First-principles data

hybrid DFT (HSE06) predicts that clausthalite (lead selenide) has a calculated band-gap energy of 0.70 eV. When it is measured, the band gap is 0.27 eV (approximate).
GW (G₀W₀@PBE) gives NbFeSb (niobium iron antimonide) (F-43m) a calculated band-gap energy of 0.33 eV. As measured, it has a band gap of 0.41 eV (room-temperature FTIR reflectance).
HSE06@PBE gives scheelite-type strontium molybdate a calculated band-gap energy of 5.56 eV.
MS2 predicts that rutile tin dioxide (P42/mnm) has a calculated band-gap energy of 1.40 eV. Experimentally, SnO2 (P42/mnm) has a band gap of 3.6 eV (tetragonal).
SCAN predicts that rock-salt TiC (Fm-3m) has a calculated band-gap energy of 0.00 eV.
GW (G₀W₀@PBE) predicts that B2 P1 Sb1 (P-4m2) has a calculated band-gap energy of 1.13 eV.
r2SCAN+D3(BJ) gives Mg2Si (Fm-3m) (-0.8% biaxial strain in the (001) plane) a calculated band-gap energy of 0.38 eV. When unstrained Mg2Si (antifluorite, Fm-3m) is measured, the band gap is 0.77 eV (0 K, indirect).
HSE06@PBE gives 2H-zinc sulfide a calculated band-gap energy of 3.49 eV. In experiments on it, the band gap is 3.91 eV (2H, 2 K, gap at Gamma).